Computed values

| Compound | Symmetry | Theory | Remark | Mean atomic volume [A^3/atom] | experiment |
|---|---|---|---|---|---|
| Ga3Al2BAs6 | No. 8 | GGA-PBEsol | - | 21.2 | - |
| Ta3W5 | No. 229 | PET-MAD-S 1.6 (machine-learned potential) | - | 16.6 | - |
| Cd2Hf2Pt3 | No. 8 | PET-MAD-S 1.6 (machine-learned potential) | - | 19.1 | - |
| SrZnGa3 | No. 42 | vdW-DF3-opt1 | - | 20.1 | - |
| USb | No. 225 | MACE-MPA-0 (machine-learned potential) | - | 29.9 | volume = 29.66 Å³/atom (diffraction) |
| ordered Cu4Si0.5Ge0.5 | No. 83 | r2SCAN+SOC | - | 11.9 | - |
| Sc4Sb3Te | Cmmm | PET-OMat-S (machine-learned potential) | - | 25.5 | - |
| Pb3ZnSTe3 | No. 38 | HSE | - | 32.5 | - |
| RhNi3 | No. 194 | r²SCAN | - | 11.5 | - |
| Li2ZnGeO4 | No. 31 | GGA-PBEsol | - | 10.7 | - |
| TiIn3 | I4/mmm | r²SCAN | - | 21.0 | - |
| RhSbO4 | No. 109 | MACE-MPA-0 (machine-learned potential) | - | 11.8 | - |
| FrLiZnSe2 | I-4m2 | GGA-PBEsol | - | 25.6 | - |
| ordered Hg0.25Mg0.75Te | No. 25 | WC | - | 34.4 | - |
| Pt5LiAg2 | No. 69 | GGA-PBEsol | doubtful: it relaxed to a cell whose proportions differ from the given one's by over 8% | 14.9 | - |
| CaZn2P2 | No. 164 | PET-OMAD-S (machine-learned potential) | - | 18.5 | volume = 19.31 Å³/atom (diffraction) |
| Tl2HgGeTe4 | No. 121 | MACE-MPA-0 (machine-learned potential) | - | 33.8 | volume = 30.85 Å³/atom (175 K, diffraction) |
| GeSe2 | P3121 | OFR2 | - | 26.1 | - |
| Pt3AuZn2 | No. 123 | r2SCAN+SOC | - | 14.8 | - |
| Mg2Hg2Zn3S7 | No. 8 | HSE | - | 22.3 | - |
| Ba2SbSnP | P21/m | PET-OMAD-S (machine-learned potential) | - | 36.7 | - |
| CdAt2 | No. 12 | rVV10 | - | 39.5 | - |
| TiVO3 | P21/m | GGA-PBEsol | - | 10.0 | - |
| Cd4Zn4Te3S5 | No. 8 | PET-MAD-S 1.6+D3(BJ) (machine-learned potential) | - | 25.2 | - |